GGA-PBEsol gives ordered Sn0.5Ge0.5S [R-3m, #166] a formation energy of -0.37 eV per atom.

GGA-PBE gives BiSbO4 [Cmmm, #65] (uniaxial [001] strain of +2.4%, laterally clamped) a mean distance to the nearest neighbour of 2.090 Å, a shortest distance from Sb to its first shell of neighbours of 1.981 Å and a longest distance from Sb to its first shell of neighbours of 2.127 Å.

GGA-PBEsol predicts that intermetallic NiCu3 [Pm-3m, #221] (remark: doubtful) has a density of states within about 0.2 eV of the Fermi level of 0.549 states/eV per atom and a mean Fermi velocity of 4.348 10⁵ m/s.

SCAN predicts that InGa3As2Sb2 [Amm2, #38] (+4.5% (010) biaxial strain) has a calculated band gap of 0.00 eV.

GGA-PBE gives Ti6AlN7 (titanium aluminum nitride) [C2/m, #12] a bulk modulus of 271 GPa.

GGA-PBE predicts that Mg2Cu3Si-type Mn2Co3Ge has a largest spin moment on one atom of 3.500 μB.

PBE+D3(BJ) predicts that TiMo2ReS8 [P3m1] (+1% biaxial strain in the (0001) plane) has a largest spin moment on one atom of 0.469 μB, an energy relative to the unstrained cell of 2.289 meV/atom and a mean in-plane stress, positive in tension of 2.269 GPa.

PBE0@PBE predicts that ZrSiO4 [F-43m] has a calculated band gap of 7.25 eV. In experiments on ZrSiO4 (phase not stated), the band gap is 6.5 eV.

RPBE predicts that Li8Se3O [Pm-3m, #221] has a formation energy of -1.24 eV per atom.

PBE+D3(BJ) gives Se [Pmc2_1, #26] (under 1.5 GPa pressure) a volume of 21.6 Å³ per atom. Measurements on Se (P21/c) at ambient pressure find a volume of 30.28 Å³/atom (diffraction).

revPBE predicts that 2H-SiC [P63mc] (+3.38% shear strain between [0001] and [1-100]) has a calculated smallest direct gap of 3.947 eV. In experiments on unstrained SiC (3C, F-43m), the smallest direct gap is 6.0 eV (298 K).

GGA-PBEsol predicts that Si4CGe3 [Amm2, #38] (+1.5% [100] uniaxial strain) has a density of states within about 0.2 eV of the Fermi level of 0.136 states/eV per atom.